## LiBr(100) [Fm-3m]/SrMoO4(001) [I4_1/a] interface
r²SCAN+rVV10 results
work of separation: 0.712 J/m^2
shortest distance across the interface: 2.00 angstrom
interfacial dipole energy: 0.511 eV

## tetragonal GaSr2SbO6 (No. 87)
HSE06 results
theoretical band gap Eg: 3.24 eV
lab value: band gap 3.83 eV (B-site ordered tetragonal double perovskite, powder, 300 K, diffuse reflectance)